Simulation summary

## Mg3Ru2In2 (space group R-3m, rhombohedral)
DFT-PBEsol results
remark: without LO-TO splitting
highest-frequency Γ mode without LO–TO splitting: 297 cm⁻¹

## C31H16Br2N9 (space group P-1, triclinic), at a pressure of 3 GPa
HSE06+D3(BJ) results
remark: doubtful: the cell isn't fully relaxed
atomic volume: 10.2 A^3/atom
experimental value: C31H16Br2N9 (P-1) at ambient pressure: volume 12.22 Å³/atom (293 K, diffraction)

## CaNiO2 (space group P4/mmm)
r2SCAN-L results
DOS near E_F (about ±0.2 eV): 0.523 states/eV per atom
mean Fermi velocity ⟨v_F⟩: 2.220 10⁵ m/s
spin polarisation near the Fermi level: -51.87 %
largest single-site spin moment (m_max): 0.192 Bohr magnetons

## SnAg3Au3In5 (space group P3m1)
PET-OMat-S (machine-learned potential) results
shear modulus (VRH average): 15.88 GPa
Hill Young's modulus E_H: 43.63 GPa
elastic constant C11: 74.59 GPa
elastic constant C12: 47.13 GPa
elastic constant C13: 46.44 GPa
elastic constant C33: 89.92 GPa

## Cu2ZnSiS2Se2 (space group Fmm2, orthorhombic)
DFT-r2SCAN results
atomic volume: 19.4 A^3/atom

## trigonal Se (space group P3121), +3% uniaxial strain along [11-20]
r2SCAN+D3(BJ) results
remark: without LO-TO splitting
highest-frequency Γ mode without LO–TO splitting: 237 cm⁻¹
experimental value: unstrained Se (trigonal, P3121): highest zone-centre phonon 237 cm⁻¹ (A1 mode, Raman scattering)

## Pb2ZrTaO6 (space group Fm-3m)
v2-sregTM results
calculated band gap E_g: 0.00 eV

## C5P4 (space group R3c, rhombohedral)
BEEF-vdW results
hole effective mass (harmonic mean over directions): 2.030 m_0

## HfWSnS6 (space group Cm, monoclinic)
DFT (LDA) results
remark: doubtful: it includes the strain energy of another functional's geometry
formation energy: -1.05 eV atom⁻¹

## TaMnPd6 (space group P4/mmm, tetragonal), at a pressure of 10 GPa
DFT (LDA) results
DOS near E_F (about ±0.2 eV): 0.301 states/eV per atom
spin polarisation near the Fermi level: 36.86 %
largest single-site spin moment (m_max): 3.821 Bohr magnetons

## Sn2PSe2 (space group R-3m, rhombohedral), +1.6% [11-20] uniaxial strain
MS0 results
calculated band gap E_g: 0.00 eV

## Ac2SeTeH2 (space group P-3m1, trigonal)
DFT-PBEsol results
conduction-band effective mass: 0.29 m_0

## BaPtTeS6 (space group P312)
DFT-PBEsol results
shear modulus (VRH average): 15.42 GPa
Hill Young's modulus E_H: 41.83 GPa
elastic constant C11: 83.22 GPa
elastic constant C12: 50.56 GPa
elastic constant C13: 33.57 GPa

## In6WO12 (space group R-3), +3.6% shear strain between [1-100] and [0001]
PBE0@PBE results
calculated band gap E_g: 4.29 eV

## MnRh2In4 (space group P4/mmm)
DFT-r2SCAN results
DOS near E_F (about ±0.4 eV): 0.432 states/eV per atom
shear modulus (VRH average): 44.34 GPa
Hill Young's modulus E_H: 117.9 GPa
elastic constant C11: 199.6 GPa
elastic constant C12: 46.68 GPa
elastic constant C13: 101.4 GPa

## Ni3Pt4Cu (space group P4/mmm), +3% uniaxial strain along [001]
PET-OMat-S (machine-learned potential) results
atomic volume: 13.6 A^3/atom

## La4RhAg3 (space group Pmm2, orthorhombic), biaxially strained by -2.25% in the (100) plane
PET-OMat-S (machine-learned potential) results
total energy per atom referenced to zero strain: 4.610 meV per atom
average in-plane normal stress (+ tensile, − compressive): -1.175 GPa

## PbCd3Se3Te (space group Pmm2, orthorhombic)
DFT-PBEsol results
atomic volume: 32.2 A^3/atom

## Ca2PdAu3Al2 (space group P3m1, trigonal)
vdW-DF3-opt2 results
remark: doubtful: it includes the strain energy of another functional's geometry
formation energy: -0.71 eV atom⁻¹

## Hf3Nb2O10 (space group R-3m)
DFT-r2SCAN results
remark: doubtful: the average over energy may be far from the value at the Fermi level itself, and can even change the other way
DOS near E_F (about ±0.4 eV): 0.623 states/eV per atom

## RhNi4 (space group I4/mmm, tetragonal), biaxially strained by -2% in the (001) plane
SevenNet-l3i5 (machine-learned potential) results
atomic volume: 11.6 A^3/atom

## ZrTaCoNi3 (space group Cc, monoclinic)
EAM (force field) results
polycrystalline shear wave velocity: 2.514 km s⁻¹
Debye temperature (elastic): 355.1 K

## LiCoN (space group Pmn21, orthorhombic), biaxially strained by +1.5% in the (010) plane
WC results
DOS near E_F (about ±0.2 eV): 0.520 states/eV per atom

## SrHOI (space group P63mc)
DFT-r2SCAN results
hole effective mass (harmonic mean over directions): 0.889 m_0